DFT results

With GFN1-xTB (tight binding), we obtain for W2MoVS8 [Pmm2] (+1% uniaxial strain along [001]) a volume per atom of 17 Å³/atom.
Calculations on willemite-II Si3N4 [I-43d] (at 15 GPa) with r2SCAN yield a calculated smallest valence-to-conduction band gap at the same k-point of 5.041 eV. In the lab, Si3N4 (c (cubic), Fd-3m) at ambient pressure shows a band gap of 4.8 eV.
With PBEsol, we obtain for tetragonal TiSnBa2O6 [P4/mmm] ([100] axis strained uniaxially by +1%) a volume per atom of 13 Å³/atom.
Calculations on MnCo2Ge [Fm-3m] (at 8 GPa) with PBEsol yield a density of electronic states g(E) within roughly 0.2 eV on either side of the Fermi level of 0.304 states/eV per atom, a mean Fermi velocity ⟨vF⟩ of 5.262 10⁵ m/s, a spin polarisation in the vicinity of the Fermi level of 96.08 % and a largest on-site spin moment of 2.961 Bohr magnetons. Experiment gives MnCo2Ge (Fm-3m) at ambient pressure an ordered moment of 3.25 μB (for Mn, XMCD).
Calculations on rhombohedral AgAuPdSb [R-3m] (at 5 GPa) with PBE yield a density of electronic states g(E) within roughly 0.2 eV on either side of the Fermi level of 0.307 states/eV per atom.
Calculations on γ-TaNO ([010] axis strained uniaxially by -1.5%) with SevenNet-0 (machine-learned potential) yield a strain energy per atom of 2.272 meV per atom and a uniaxial stress σ (positive in tension) of -3.493 GPa.
With PBEsol0, we obtain for trigonal AlScN2 [P3m1] a calculated band gap Eg of 5.3 eV.
Calculations on kappa-Al2O3 (+2.4% biaxial strain in (010), no Poisson relaxation) with r2SCAN yield an effective mass of electrons of 0.37 m_0.
Calculations on monoclinic Ga3In2Sb3N8 [Pm] with r2SCAN (remark: doubtful: the gap is so narrow that the bands may be inverted) yield an effective mass of electrons of 0.37 m_0.
Calculations on monoclinic FeBi2RuO6 [C2/m] with vdW-DF-cx yield a density of electronic states g(E) within roughly 0.2 eV on either side of the Fermi level of 0.662 states/eV per atom, a spin polarisation in the vicinity of the Fermi level of -30.45 % and a largest on-site spin moment of 3.033 Bohr magnetons.
Calculations on tetragonal NiMo [P4/mmm] with PBE yield a lowest Γ-point phonon frequency excluding acoustic modes (imaginary reported as negative) of 174.1 cm⁻¹.
With LDA, we obtain for hexagonal AlB5N6 [P-62m] ([1-100] axis strained uniaxially by -3%) a calculated smallest valence-to-conduction band gap at the same k-point of 3.712 eV.
With PBE, we obtain for tetragonal Fe [I4/mmm] ((001) biaxial strain, ε = -1.5%) a density of electronic states g(E) within roughly 0.4 eV on either side of the Fermi level of 1.175 states/eV per atom, a largest on-site spin moment of 1.591 Bohr magnetons, a strain energy per atom of 7.810 meV per atom and a mean in-plane stress (negative in compression) of -7.772 GPa. In experiments on unstrained Fe (γ (fcc)), the ordered moment is 0.7 μB (for Fe, precipitates in fcc copper, 1.5-4.6 K, neutron diffraction).
Calculations on ZrZn2Ga [P4/mmm] with PBEsol yield a formation energy from the elements of -0.5 eV atom⁻¹.
With SCAN, we obtain for a 2D sheet of BiCl3 an electron affinity (EA) of 4.6 eV.
With RPBE, we obtain for orthorhombic Pb2SbNbO6 [Amm2] ((010) biaxial strain, ε = -1%) a calculated smallest valence-to-conduction band gap at the same k-point of 1.593 eV.
Calculations on NiAs-type CrSb (at 15 GPa) with PBEsol yield a lowest Γ-point phonon frequency excluding acoustic modes (imaginary reported as negative) of 174.4 cm⁻¹.
With PET-OMat-S (machine-learned potential), we obtain for tetragonal Al3Co [P4/mmm] a volume per atom of 14 Å³/atom.
Calculations on tetragonal CdMgTe2 [P-4m2] with PBE yield a lowest Γ-point phonon frequency excluding acoustic modes (imaginary reported as negative) of 44.29 cm⁻¹, a mean high-frequency relative permittivity of 6.883 and a mean long-wavelength refractive index of 2.624.
With PET-MAD-S 1.6 (machine-learned potential), we obtain for trigonal MoWN2 [P-3m1] (remark: doubtful: the cells may differ in a second way, such as a distortion that only some of them made, so their differences needn't come from the stated change) an energy relative to the Cm ordering of 41.49 meV per atom.
Calculations on triclinic CoCsP3O9 [P1] with r2SCAN yield a magnetization M of 0.0 Bohr magnetons per atom.
Calculations on HfTaNbZrO8 [Cmm2] with PET-OMat-S (machine-learned potential) yield a volume per atom of 13 Å³/atom.
Calculations on tetragonal Os2ThSi2 [I4/mmm] with PBEsol (remark: without LO-TO splitting) yield a highest phonon wavenumber at q = 0 (without LO–TO splitting) of 398 cm⁻¹.
Calculations on rhombohedral FeNiLuO4 [R3m] ((0001) biaxial strain, ε = -1%) with PBE yield a unit-cell edge length a of 3.384 Å, a lattice parameter c of 24.74 Å, a theoretical density of 7.175 g/cm^3, a nearest-neighbor distance averaged over all atoms of 1.965 Å, a shortest Fe nearest-neighbour distance of 1.880 Å and a maximum first-shell bond length around iron of 1.955 Å.